First-principles data

DFT (r2SCAN) run on monoclinic Ga7LaZn5 (C2, #5), neutral O interstitial, 26-atom supercell, elemental reference states finished: defect formation energy = -2.2 eV
hybrid DFT (HSE06) run on Pb5SSe2Te2 (Immm), (001) surface, 11.0 Å film finished: surface energy = 0.5 J/m²
hybrid DFT (HSE06) run on wurtzite-stannite copper zinc silicon selenide, substitutional Ga impurity at the Zn site, 1 of 4 replaced finished: computed widest gap near the Fermi level = 1.014 eV, computed gap between filled and empty levels = 0.000 eV [experiment: Cu2ZnSiSe4 (Pmn21): band gap 2.35 eV (roughly, a direct gap, at room temperature, by electrolyte electroreflectance, on a single crystal)]
DFT (r2SCAN) run on monoclinic C2CrMo2N4Nb3 (Cm, #8) finished: density of states within about 0.4 eV of the Fermi level = 0.344 states/eV per atom
hybrid DFT (HSE06) run on tetragonal BeCdSe2 (I-42d, #122) finished: energy of formation = -0.8 eV per atom
optB86b-vdW run on orthorhombic Al3B2In3N8 (Cmm2, #35), substitutional Pb impurity at the In site (site 2 of 2), 1 of 6 replaced (remark: doubtful) finished: net spin moment of the cell = 0.498 μB, largest spin moment on one atom = 0.076 μB
PET-OMat-S+D3(BJ) (machine-learned potential) run on Cs2LiAlCl6 (P-3m1) finished: energy of formation = -2.1 eV per atom
DFT (PBEsol) run on tetragonal In6YZn (P4/mmm, #123), substitutional Pb impurity at the In site (site 1 of 2), 1 of 24 replaced finished: substitution energy = 0.1 eV
optB88-vdW run on monoclinic CdSe2Te3Zn4 (Cm, #8), (010) surface, 6.3 Å slab finished: computed band gap = 1.6 eV
rMS-RPBEl run on La2Au6Al (P-3m1), neutral Au interstitial, 27-atom cell finished: density of states within about 0.4 eV of the Fermi level = 0.467 states/eV per atom
r2SCAN+SOC run on rhombohedral AlPtSr2 (R3m, #160), (11-20) surface, 10.8 Å slab finished: density of states within about 0.2 eV of the Fermi level = 0.749 states/eV per atom
DFT (r2SCAN) run on rhombohedral Al9Mo2Pt (R3, #146), substitutional Ga impurity at the Al site (site 3 of 5), 1 of 36 replaced finished: substitution energy = 0.4 eV
hybrid DFT (HSE06) run on RbSrCl2Br (P4/mbm), (101) surface, 4.7 Å film finished: electron affinity = 2.4 eV
DFT (PBEsol) run on monoclinic C6Si5W (P2, #3), substitutional P impurity at the C site (next to 3 Si and 1 W), 1 of 12 replaced finished: density of states within about 0.4 eV of the Fermi level = 0.329 states/eV per atom
DFT-LDA run on TlGaO2 (C2/m), Zn substituting for Ga, 1 in 6 finished: computed widest gap near the Fermi level = 1.311 eV, computed gap between filled and empty levels = 0.000 eV
hybrid DFT (HSE06) run on Bi2InSbTe6, (010) slab, thickness ≈ 10 Å, indices referred to the ordered cell finished: density of states within about 0.2 eV of the Fermi level = 0.468 states/eV per atom
DFT (PBEsol) run on rhombohedral CoNiSn4 (R-3m, #166), (11-20) surface, 8.7 Å slab finished: surface energy = 0.9 J/m²
DFT (r2SCAN) run on monoclinic CSi7 (Pm, #6), substitutional As impurity at the Si site (site 2 of 7), 1 of 28 replaced finished: substitution energy = 0.7 eV
HISS run on tetragonal CoRu4Ta2Ti3 (P4mm, #99), (110) surface, 6.4 Å slab (remark: doubtful: it includes the strain energy of another functional's geometry) finished: surface energy = 2.6 J/m²
DFT-LDA run on double perovskite GeLa2MgO6, substitutional C impurity at the O site, 16.7% C-doped finished: net spin moment of the cell = 1.999 μB, largest spin moment on one atom = 0.734 μB
SCAN+rVV10 run on monoclinic La4O9Y2 (Cm, #8), neutral La vacancy (site 1 of 4), 30-atom supercell, elemental reference states (remark: doubtful: it includes the strain energy of another functional's geometry) finished: defect formation energy = 13.4 eV
hybrid DFT (HSE06) run on orthorhombic O3VZn (Pnma, #62), (100) surface, 7.7 Å slab finished: largest spin moment on one atom = 0.996 μB
DFT (r2SCAN) run on SnPtO4 (Cmmm), (100) surface, 16.3 Å film finished: work function = 7.1 eV
PET-OMAD-S (machine-learned potential) run on monoclinic Pb4SSeTe2 (Cm, #8) finished: bulk modulus = 45 GPa